First-principles data

Compound, Symmetry, System, lab value, Theory, Remark, Result
BaTi2O5, "Pmmn, No. 59", -, "BaTi2O5 (C2): volume 12.70 Å³/atom (293 K, diffraction)", r2SCAN meta-GGA, -, volume per atom 15 Å³ per atom
CaGeBr4, "C2/m, No. 12", -, -, r2SCAN+rVV10, without LO-TO splitting, highest-frequency Γ mode without LO–TO splitting 234 cm-1
Ti3RuCd2, P4/mmm, -, -, GGA-PBEsol, -, volume per atom 17 Å³ per atom
Zr2N2S, "P-3m1, No. 164", [0001] axis strained uniaxially by -1.6%, unstrained Zr2N2S (P-3m1): volume 14.43 Å³/atom (diffraction), GGA-PBEsol, -, volume per atom 14 Å³ per atom
Sn2S3Te, "P-3m1, No. 164", biaxially strained by -0.5% in the (0001) plane, -, r2SCAN+D3(BJ), -, min. optical phonon freq. at Γ (imag. as negative) 65.11 cm-1
Ta5Nb3Pt2, Amm2, -, -, DFT-LDA, -, "near-Fermi-level density of states (DOS, window half-width ≈ 0.4 eV) 1.035 states/eV per atom"
InAl3N4, P3m1, +0.8% biaxial strain in the (0001) plane, -, DFT-LDA, -, volume per atom 12 Å³ per atom
Ti3BC3, "P4/mmm, No. 123", -, -, r2SCAN meta-GGA, -, volume per atom 10 Å³ per atom
MgNi2Cu3, P6/mmm, -, -, GGA-PBEsol, -, C33 287.4 GPa; C44 62.01 GPa; polycrystalline Poisson's ratio ν (Hill average) 0.294; longitudinal acoustic velocity (polycrystalline average) 5.658 km/s; isotropic aggregate VS 3.058 km/s; Debye temperature ΘD from the average sound velocity 433.4 K
CaYRu2Si2, P4mm, -, -, PET-OMat-S (machine-learned potential), -, min. optical phonon freq. at Γ (imag. as negative) 122.3 cm-1
NaO4Cl, "I-42m, No. 121", -, -, DD-PBE0, -, computed minimum vertical band gap 11.56 eV
Mn2Sn, "P4/nmm, No. 129", -, -, PBEsol+DMFT, doubtful: the result may owe much to the strain of another method's geometry, largest persistent d-electron local moment in the paramagnet 2.036 Bohr magnetons; largest instantaneous d-shell moment m_inst 2.732 Bohr magnetons
Cd4SSe3, "P-4m2, No. 115", -, -, GGA-PBEsol, -, enthalpy of formation -0.6 eV atom⁻¹
A15 V3Ir, -, -, volume 13.70 Å³/atom (diffraction), GGA-PBEsol, -, volume per atom 13 Å³ per atom
KGaO2, Pna21, on the lattice of KAlO2, -, HISS, -, min. optical phonon freq. at Γ (imag. as negative) 60.89 cm-1
CdIn2SeTe3, "P1, No. 1", -, -, MS0, -, electron effective mass 0.13 m_e